First-principles data

crystal, symmetry, system, functional, remark, average volume per atom [Å³ per atom], experiment
SrAu2BiF8, "P-1, #2", -, r2SCAN meta-GGA, -, 16, -
Fe4Pd3Pt2, "Imm2, #44", -, MACE-MPA-0 (machine-learned potential), -, 14, -
CsKP3, "Fmmm, #69", -, DFT (PBEsol), -, 31, -
In8AlGaP6Sb4, C2, -, r2SCAN meta-GGA, -, 28, -
BaZnCd6, "P4/mmm, #123", "(110) biaxial strain, ε = +1%", DFT-LDA, -, 24, -
C10H8, P21/c, at 1.5 GPa, rVV10, -, 8, "C10H8 (P21/c) at ambient pressure: volume 9.51 Å³/atom (293 K, diffraction)"
Cd3PCl3, "Pm, #6", -, vdW-DF3-opt2, -, 28, Cd3PCl3 (P-3m1): volume 25.71 Å³/atom (diffraction)
ordered Ba0.5Sr0.5GaF5, "Imm2, #44", -, r2SCAN meta-GGA, doubtful, 16, -
ordered Cd0.125Hg0.375Zn0.5Se, "P3m1, #156", -, Stillinger-Weber (force field), -, 25, -
GaAl5P5Sb, "P3m1, #156", -, MS1, -, 22, -
HfZr2Ru4Ge2Si2, "Immm, #71", -, HISS, -, 16, -
CaNb2In4, "I4/mmm, #139", -, HSE06 hybrid DFT, -, 22, -